Q: What does DFT (r2SCAN) give for CuAl$_6$Ge$_2$ (space group P$\bar{6}$2m)?
A: The theoretical E$_{gap}$ is 0.0 eV.

Task: estimate the DFT (r2SCAN) result for KTlPb2Cl6 (space group R3).
Answer: formation energy per atom -1.5 eV per atom

Q: What does DFT (LDA) give for V$_3$B$_4$ (space group Immm) (using the Mo$_3$B$_4$ cell parameters)?
A: The theoretical E$_{gap}$ is 0.0 eV.

Task: estimate the DFT (LDA) result for ε-Ti2N (space group P42/mnm) (remark: without LO-TO splitting).
Answer: ω$_{max}$(Γ) 675 cm-1

Q: What does PET-MAD-S 1.6+D3(BJ) (machine-learned potential) give for ZnSb$_2$Se (space group R3m)?
A: The average volume per atom is 28 Å3/atom.

Task: estimate the OFR2 result for Sr$_2$PdAl$_2$Ga (space group P$\bar{6}$m2).
Answer: formation energy per atom -0.5 eV per atom

Task: estimate the RPA@r²SCAN result for YPd (space group Cmcm) (remark: doubtful: it includes the strain energy of another functional's geometry).
Answer: formation energy per atom -0.9 eV per atom
Experimentally, YPd (phase not stated) has a formation enthalpy of -190 kJ/mol (298 K, high temperature calorimetry).

Task: estimate the DFT-PBEsol result for alpha′-CoFe (-2.4% (110) biaxial strain).
Answer: average volume per atom 11 Å3/atom
In experiments on unstrained CoFe (Pm-3m), the volume is 11.66 Å³/atom (diffraction).